| Compound | Space group | System | Method | Remark | Result | expt. |
|---|---|---|---|---|---|---|
| MoNbSe4 | Cm | - | PBE+D3(BJ) | - | volume per atom 20.1 A^3/atom | - |
| CdMgSSe | P3m1 | - | MACE-MPA-0 (machine-learned potential) | - | volume per atom 26.7 A^3/atom | - |
| MoTaZr | Cmmm | 1 + 1 superlattice | EAM (force field) | - | G_Hill 65.70 GPa; E_VRH 175.9 GPa; Poisson's ratio (Voigt–Reuss–Hill average) 0.339; v_L (polycrystal) 4.921 km s⁻¹; transverse elastic wave velocity in the polycrystal 2.431 km s⁻¹; Debye temperature from elastic wave velocities 308.2 K | - |
| MnS2 | - | 2D slab | r²SCAN | not the ground state | conduction band minimum below the vacuum level 5.50 eV | - |
| CdHgSSe | R3m | - | r²SCAN+D4 | - | volume per atom 27.2 A^3/atom | - |
| AlCo4Fe2Zn | P4/mmm | 1 + 1 superlattice | GGA-PBEsol | - | ρ_calc 8.252 g/cm3; average nearest-neighbour interatomic distance 2.427 angstrom; unit cell dimension a 3.949 angstrom; c-axis length 5.674 angstrom; average distance from Al to its 8 nearest neighbors 2.422 angstrom; average distance from Zn to its 8 nearest neighbors 2.441 angstrom | - |
| Co2MoRu4W | P-6m2 | 1 + 1 superlattice | r²SCAN | - | DOS near E_F (about ±0.4 eV) 0.986 states/eV per atom; spin polarization near the Fermi level -21.00 %; highest spin moment of any atom 2.004 Bohr magnetons | - |
| Mg3Zn3S2Se4 | Pmn21 | 2 + 2 superlattice | r²SCAN | - | average distance from Mg to its 4 nearest neighbors 2.518 angstrom | - |
| Nb2TiMoN4 | P-3m1 | 1 + 1 superlattice | MACE-MPA-0 (machine-learned potential) | - | volume per atom 10.4 A^3/atom | - |
| hcp Sc | P63/mmc | - | GGA-PBE | - | volume per atom 24.6 A^3/atom | volume 24.97 Å³/atom (diffraction) |
| AlCdInS4 | - | 2D slab, two layers, parallel, S over a deeper S | PBE+D3(BJ) | doubtful | E_vac − E_VBM 5.06 eV | - |
| InSe | - | sheet, two layers, parallel, Se over a hollow | HSEsol | - | E_vac − E_VBM 6.12 eV | - |